compound & space group & system & measured & functional & remark & magnetic moment per atom [μ_B/atom] \\
\hline
Co2InAg3Au4 & No. 38 & - & - & r2SCAN+rVV10 & not the ground state & 0.42 \\
TaVPt2Se8 & No. 2 & - & - & DFT-r2SCAN & - & 0.17 \\
Ba2SrFeSe6 & No. 87 & - & - & r2SCAN+SOC & - & 0.40 \\
Ti2Nb2CrN5 & R-3m & R-3m order with 14% unlike pairs & - & DFT-PBEsol & - & 0.19 \\
Fe3Ni2 & R-3m & - & Fe0.6Ni0.4 (alloy, Fm-3m): saturation moment per atom = 1.673 μB (5 K, SQUID magnetometry) & SCAN+rVV10 & - & 1.97 \\
BaNiTe2O8 & No. 148 & spins parallel & - & PBEsol0 & - & 0.17 \\
UPtSb & No. 194 & - & - & DFT (LDA) & - & 0.66 \\
Cu2CrGaO4 & No. 164 & spins 120° spiral & - & DFT-HSE06 & - & 0.00 \\
L10 CoPt & - & - & net moment = 1.2 μB/atom & SCAN+rVV10 & - & 1.19 \\
wolframite-type MnMoO4 & P2/c & - & - & DFT-PBEsol & not the ground state & 0.83 \\
MnRh & Pm-3m & spins 120° spiral & - & AM05 & - & 0.00 \\
cubic double perovskite Sr2CrNbO6 & - & spins ferromagnetic & - & DFT-PBEsol & - & 0.30 \\
GdZn2SiGe & No. 123 & - & - & DFT-PBEsol & - & 1.39 \\
CsK2MnSe4 & I-42m & spins 120° spiral & - & B1WC & - & 0.00 \\
MnSe & No. 164 & - & - & DFT (LDA) & - & 0.00 \\
BaLuFe2O5 & No. 123 & - & - & PBEsol+SOC & - & 0.76 \\
MnFe2Co4Ni2 & No. 156 & on the lattice of MnFe2Co4Pd2 & - & rVV10 & - & 1.39 \\
Ru2CoPt4Cu & No. 123 & -1.5% biaxial strain in the (001) plane & - & DFT-PBEsol & - & 0.47 \\
RbNaMnF5 & No. 47 & - & - & DFT-r2SCAN & - & 0.50 \\
HfZrOsCo & No. 216 & - & - & r2SCAN+rVV10 & - & 0.27 \\
MnNi7 & Fm-3m & at 4 GPa & - & DFT (LDA) & - & 0.86 \\
ReFeGe & No. 194 & on the lattice of MnFeGe & - & MGGAC & - & 1.01 \\
Zr4CrCN4 & No. 44 & - & - & DFT-PBEsol & - & 0.21 \\
Pd2MnGa & No. 225 & at 10 GPa & - & WC & - & 1.03 \\